Sn6GeC5 (P3m1)
functional: r2SCAN meta-GGA
E_f: 0.94 eV/atom

rhombohedral GdOH (R-3m, no. 166), -1.5% biaxial strain in the (0001) plane
functional: DFT (PBEsol)
a-axis lattice constant: 3.739 Å
lattice constant c: 18.89 Å
crystal density: 7.592 g/cc
mean nearest-neighbour distance: 2.267 Å
distance from oxygen to the closest atom in its first coordination shell: 2.236 Å
maximum first-shell bond length around oxygen: 2.359 Å

LiH3O2 (C2/m), +1.5% biaxial strain in the (001) plane
functional: PET-OMat-S+D3(BJ) (machine-learned potential)
average volume per atom: 7.5 Å3/atom
observed: unstrained LiH3O2 (C2/m): volume 7.59 Å³/atom (diffraction)

trigonal Ba3La6CoCu2 (P-31c, no. 163)
functional: DFT (PBEsol)
average volume per atom: 36.0 Å3/atom

L21 Co2MnGa
functional: r2SCAN meta-GGA
DOS near E_F (about ±0.4 eV): 0.794 states/eV per atom
spin polarization P close to the Fermi level: 7.43 %
largest single-site spin moment (m_max): 3.049 Bohr magnetons
observed: ordered moment 3 μB (L21, for Mn)

tetragonal LiBaTeF (P4/nmm, no. 129)
functional: LMBJ
harmonic mean of the directional hole effective masses: 0.890 m_e

orthorhombic Hf3Si (Pmmn, no. 59)
functional: DFT (PBEsol)
DOS near E_F (about ±0.2 eV): 0.601 states/eV per atom

BiPOS2 (P4/nmm)
functional: MACE-MPA-0+D3(BJ) (machine-learned potential)
remark: without LO-TO splitting
highest phonon wavenumber at q = 0 (without LO–TO splitting): 563 1/cm

Cd5S4Se (I4/m), +2% uniaxial strain along [001], other dimensions held
functional: mBJ
optical absorption threshold at 10 per micron: 3.310 eV
reflectance (589 nm): 21.66 %
refractive index at a wavelength of 589 nm: 2.741
Im(ñ) at 589 nm: 0.002
refractive index at a wavelength of 193 nm: 1.754
Im(ñ) at 193 nm: 1.733

orthorhombic MgHg2Pb2Te5 (Imm2, no. 44)
functional: SevenNet-0+D3(BJ) (machine-learned potential)
average volume per atom: 38.9 Å3/atom

tetragonal CaAl2S4 (I422, no. 97), -1.6% uniaxial strain along [100]
functional: DFT (PBEsol)
remark: without LO-TO splitting
highest phonon wavenumber at q = 0 (without LO–TO splitting): 508 1/cm

tetragonal LiLuH4 (I41/a, no. 88)
functional: DD-r2SCANH
calculated smallest valence-to-conduction band gap at the same k-point: 4.730 eV
median energy of optical excitations: 8.618 eV